First-principles data

We ran r²SCAN+D3(BJ) on K5CuSb2 (R-3m) and found that its V/N is 34.6 Å³ per atom.

We ran DFT-r2SCAN on TaIr (Pnma) and found that its V/N is 16.2 Å³ per atom. When TaIr (Pmma) is measured, the volume is 15.47 Å³/atom (diffraction).

We ran BLYP on VYN2 (R-3m) and found that its V/N is 11.7 Å³ per atom.

We ran PET-MAD-S 1.6 (machine-learned potential) on NaLuPoTe (R3m) (1 + 1 superlattice) and found that its V/N is 31.2 Å³ per atom.

When AlTlCu2S4 (I-42m) is calculated with DFT-r2SCAN, the V/N is 20.2 Å³ per atom.

When ZnCoRuTa (F-43m) is calculated with OFR2, the V/N is 13.5 Å³ per atom.

We ran r²SCAN+D3(BJ)+SOC on HgCdTe2 (P-4m2) (4/4 superlattice) and found that its V/N is 34.6 Å³ per atom.

When InNH2 (R3m) is calculated with HSE06+D3(BJ), the V/N is 12.6 Å³ per atom.